Simulation summary

SnCd₂GeP₄ [C2]
functional: PET-OMat-S+D3(BJ) (machine-learned potential)
average volume per atom: 23.7 Å³/atom

AgLaPbSe₃ [P2₁/m]
functional: r2SCAN
average volume per atom: 28.3 Å³/atom

Ge3Si2C [P3m1], at 2 GPa
functional: r2SCAN
average volume per atom: 17.8 Å³/atom

AuLiRb₂H₆ [I4/mmm], +0.5% uniaxial strain along [100]
functional: PET-OMat-S (machine-learned potential)
average volume per atom: 16.7 Å³/atom

rhombohedral barium bismuthate, -2% uniaxial strain along [0001]
functional: HSE06
average volume per atom: 16.3 Å³/atom
expt.: unstrained BaBiO3 (R-3): volume = 16.58 Å³/atom (diffraction)

C₂₄H₁₅BiF₆O₈S₈ [P1̄]
functional: LDA
average volume per atom: 10.6 Å³/atom

Sn4S3Te [Amm2], +0.8% biaxial strain in the (100) plane
functional: SevenNet-0 (machine-learned potential)
average volume per atom: 28.3 Å³/atom

Pt₃VSe₆Te₂ [P3m1], -1% uniaxial strain along [11-20]
functional: rev-vdW-DF2
average volume per atom: 21.8 Å³/atom

Sn₂Zn₂CaBa [Imm2], at 4 GPa
functional: r2SCAN
average volume per atom: 26.3 Å³/atom

WAlO4 [Cmmm]
functional: r2SCAN
average volume per atom: 9.9 Å³/atom
expt.: WAlO4 (C2/m): volume = 9.78 Å³/atom (diffraction)

NbTaSr₂N₂O₄ [P4cc], at 7.5 GPa
functional: SevenNet-0 (machine-learned potential)
average volume per atom: 12.9 Å³/atom

SnCd₂MgO₄ [Imm2]
functional: r2SCAN+rVV10
average volume per atom: 16.0 Å³/atom